Computed values

formula & space group & system & method & result & expt. \\
\hline
seifertite (SiO2) & Pbcn & - & r2SCAN & density 4.346 g/cm³; mean distance to the nearest neighbour 1.763 Å; lattice constant a 4.072 Å; lattice constant b 5.030 Å; lattice constant c 4.483 Å; mean distance from Si to its 6 nearest neighbours 1.782 Å & density = 4.3 g/cm³ (seifertite), a = 4.099, b = 5.018, c = 4.547 Å (powder, on the paper's own axes) \\
H2Hg2O3 & P-3m1 & - & r2SCAN+D3(BJ) & density 9.084 g/cm³; mean distance to the nearest neighbour 1.574 Å; lattice constant a 3.548 Å; lattice constant c 7.565 Å; mean distance from the Hg site to its 6 nearest neighbours 2.399 Å & - \\
RhAlI$_{6}$ & C2 & - & HSE06+D3 & density 5.290 g/cm³; mean distance to the nearest neighbour 2.669 Å; lattice constant a 6.873 Å; lattice constant b 11.90 Å; lattice constant c 7.175 Å; β of the conventional cell 107.4 ° & - \\
Cs$_{2}$CoRhS$_{4}$ & Imm2 & - & r2SCAN & density 3.982 g/cm³; mean distance to the nearest neighbour 2.521 Å; lattice constant a 7.096 Å; lattice constant b 11.90 Å; lattice constant c 5.488 Å; mean distance from Co to its 4 nearest neighbours 2.201 Å & - \\
Na4Ni3Pd3 & Cm & - & PBEsol & density 5.268 g/cm³; mean distance to the nearest neighbour 2.594 Å; lattice constant a 6.458 Å; lattice constant b 9.083 Å; lattice constant c 6.458 Å; β of the conventional cell 102.2 ° & - \\
ScHfRuCu & F-43m & - & r2SCAN & density 9.638 g/cm³; mean distance to the nearest neighbour 2.790 Å; lattice constant a 6.443 Å; mean distance from the Cu site to its 8 nearest neighbours 2.790 Å & - \\
Cu$_{4}$Si$_{2}$Te$_{5}$S & Cm & - & r2SCAN & density 5.552 g/cm³; mean distance to the nearest neighbour 2.437 Å; lattice constant a 7.072 Å; lattice constant b 12.33 Å; lattice constant c 7.069 Å; β of the conventional cell 108.0 ° & - \\
Zr$_{4}$InSnN$_{2}$ & P-6m2 & - & r2SCAN & density 7.485 g/cm³; mean distance to the nearest neighbour 2.479 Å; lattice constant a 3.293 Å; lattice constant c 14.80 Å; mean distance from the Sn site to its 6 nearest neighbours 3.064 Å & - \\
CoNi3Mn2 & P3m1 & - & r2SCAN & density 8.262 g/cm³; mean distance to the nearest neighbour 2.491 Å; lattice constant a 2.552 Å; lattice constant c 12.29 Å; mean distance from the Mn site to its 12 nearest neighbours 2.572 Å & - \\
HfMo$_{4}$Se$_{10}$ & P-3m1 & - & r2SCAN+rVV10 & density 7.043 g/cm³; mean distance to the nearest neighbour 2.568 Å; lattice constant a 3.428 Å; lattice constant c 31.32 Å; mean distance from the Mo site to its 6 nearest neighbours 2.558 Å & - \\
Ca$_{3}$ZnO$_{4}$ & Pm-3m & - & PBEsol & density 4.077 g/cm³; mean distance to the nearest neighbour 2.334 Å; lattice constant a 4.667 Å; mean distance from Ca to its 6 nearest neighbours 2.334 Å; mean distance from Zn to its 6 nearest neighbours 2.334 Å & - \\
V$_{2}$Ag$_{5}$Au$_{3}$ & Amm2 & - & r2SCAN & density 12.00 g/cm³; mean distance to the nearest neighbour 2.841 Å; lattice constant a 4.080 Å; lattice constant b 4.101 Å; lattice constant c 20.38 Å; mean distance from Au to its 12 nearest neighbours 2.901 Å & - \\
MoNiSi$_{2}$ & P4/nmm & - & r2SCAN & density 6.764 g/cm³; mean distance to the nearest neighbour 2.391 Å; lattice constant a 3.481 Å; lattice constant c 8.542 Å; mean distance from the Mo site to its 12 nearest neighbours 2.719 Å & - \\
MgCdS$_{2}$ & I-42d & - & r2SCAN & density 3.479 g/cm³; mean distance to the nearest neighbour 2.471 Å; lattice constant a 5.764 Å; lattice constant c 11.54 Å; mean distance from the S site to its 4 nearest neighbours 2.498 Å & - \\
VNi$_{5}$ & Cmmm & - & r2SCAN & density 8.905 g/cm³; mean distance to the nearest neighbour 2.446 Å; lattice constant a 3.498 Å; lattice constant b 10.40 Å; lattice constant c 3.530 Å; mean distance from the V site to its 12 nearest neighbours 2.466 Å & - \\
sphalerite-type CdSe & - & +2% equibiaxial strain in (110) & r2SCAN & density 5.387 g/cm³; mean distance to the nearest neighbour 2.671 Å; shortest distance from Se to its first shell of neighbours 2.671 Å; longest distance from Se to its first shell of neighbours 2.683 Å; strain normal to the (110) plane -1.936 % & unstrained CdSe (zinc blende, F-43m): density = 5.66 g/cm³ \\
Cd$_{3}$N$_{2}$ & R-3c & - & r2SCAN & density 7.775 g/cm³; mean distance to the nearest neighbour 2.255 Å; lattice constant a 5.822 Å; lattice constant c 15.95 Å; mean distance from the Cd site to its 4 nearest neighbours 2.347 Å & Cd3N2 (Ia-3): density = 7.67 g/cm³ \\
ZnThBr$_{6}$ & C2/m & - & r2SCAN+D3(BJ) & density 5.062 g/cm³; mean distance to the nearest neighbour 2.651 Å; lattice constant a 6.780 Å; lattice constant b 11.73 Å; lattice constant c 6.766 Å; β of the conventional cell 108.7 ° & - \\
ZrNbWAl9 & Fmm2 & - & PBEsol & density 5.361 g/cm³; mean distance to the nearest neighbour 2.685 Å; lattice constant a 5.425 Å; lattice constant b 8.569 Å; lattice constant c 16.28 Å; mean distance from the Zr site to its 12 nearest neighbours 2.832 Å & - \\
InNbO$_{4}$ & Cmcm & - & r2SCAN & density 5.089 g/cm³; mean distance to the nearest neighbour 1.889 Å; lattice constant a 6.006 Å; lattice constant b 8.877 Å; lattice constant c 6.652 Å; mean distance from the In site to its 6 nearest neighbours 2.171 Å & - \\
Ba2Sr2Mg4Si3Ge & I4mm & - & r2SCAN & density 3.571 g/cm³; mean distance to the nearest neighbour 3.004 Å; lattice constant a 6.505 Å; lattice constant c 15.47 Å; mean distance from Si to its 4 nearest neighbours 2.804 Å; mean distance from Ge to its 4 nearest neighbours 2.839 Å & - \\
InAsS$_{4}$ & I-4 & - & r2SCAN & density 3.342 g/cm³; mean distance to the nearest neighbour 2.228 Å; lattice constant a 5.826 Å; lattice constant c 9.309 Å; mean distance from the As site to its 4 nearest neighbours 2.175 Å & - \\
Ta2Os & P-3m1 & - & r2SCAN & density 18.59 g/cm³; mean distance to the nearest neighbour 2.756 Å; lattice constant a 4.534 Å; lattice constant c 5.541 Å; mean distance from the Ta site to its 8 nearest neighbours 2.775 Å & - \\
Zr$_{3}$S$_{2}$Se$_{4}$ & P-3m1 & - & r2SCAN+D3(BJ) & density 4.908 g/cm³; mean distance to the nearest neighbour 2.633 Å; lattice constant a 3.747 Å; lattice constant c 18.19 Å; mean distance from the Zr site to its 6 nearest neighbours 2.647 Å & - \\
Ba$_{2}$CaPbS$_{4}$ & P2/m & - & r2SCAN & density 4.673 g/cm³; mean distance to the nearest neighbour 3.010 Å; lattice constant a 7.487 Å; lattice constant b 4.338 Å; lattice constant c 7.542 Å; β of the conventional cell 109.4 ° & - \\
Zr$_{5}$TaAl$_{3}$C$_{3}$ & Cm & - & r2SCAN & density 6.234 g/cm³; mean distance to the nearest neighbour 2.410 Å; lattice constant a 5.667 Å; lattice constant b 9.817 Å; lattice constant c 7.464 Å; β of the conventional cell 104.7 ° & - \\
Hg$_{7}$Se$_{2}$Te$_{5}$ & R3m & - & r2SCAN & density 7.727 g/cm³; mean distance to the nearest neighbour 2.772 Å; lattice constant a 4.574 Å; lattice constant c 78.29 Å; mean distance from the Hg site to its 4 nearest neighbours 2.801 Å & - \\
InGaNSb & Pmn2$_{1}$ & - & r2SCAN & density 6.802 g/cm³; mean distance to the nearest neighbour 2.249 Å; lattice constant a 3.218 Å; lattice constant b 9.119 Å; lattice constant c 5.329 Å; mean distance from the N site to its 4 nearest neighbours 2.048 Å & - \\
KLi$_{2}$VSe$_{4}$ & I-42m & - & r2SCAN & density 3.368 g/cm³; mean distance to the nearest neighbour 2.502 Å; lattice constant a 6.915 Å; lattice constant c 8.657 Å; mean distance from Li to its 4 nearest neighbours 2.652 Å & - \\
Rb$_{2}$NaGaI$_{4}$ & P2/m & - & r2SCAN & density 3.776 g/cm³; mean distance to the nearest neighbour 3.406 Å; lattice constant a 8.509 Å; lattice constant b 4.896 Å; lattice constant c 8.615 Å; β of the conventional cell 109.1 ° & - \\
Hg$_{2}$TiSe$_{2}$S$_{2}$ & Fmm2 & - & r2SCAN & density 5.806 g/cm³; mean distance to the nearest neighbour 2.398 Å; lattice constant a 8.230 Å; lattice constant b 8.542 Å; lattice constant c 10.92 Å; mean distance from the Hg site to its 4 nearest neighbours 2.617 Å & - \\
Na$_{2}$GeBr$_{4}$ & Cmmm & - & r2SCAN & density 3.527 g/cm³; mean distance to the nearest neighbour 2.867 Å; lattice constant a 8.444 Å; lattice constant b 11.88 Å; lattice constant c 4.114 Å; mean distance from the Ge site to its 6 nearest neighbours 2.837 Å & - \\